Computed values

orthorhombic AgAlO2 | r2SCAN (remark: without LO-TO splitting) | highest optical phonon frequency at Γ: 870 cm⁻¹ [experimental value: AgAlO2 (3-layer polytype, R-3m): highest zone-centre phonon = 711 cm⁻¹ (powder, Raman)]
BaO3Ti (P21/m, no. 11) | r2SCAN (remark: without LO-TO splitting) | highest optical phonon frequency at Γ: 811 cm⁻¹ [experimental value: BaO3Ti (tetragonal perovskite, P4mm): highest zone-centre phonon = 520 cm⁻¹ (powder, 300 K, Raman spectroscopy)]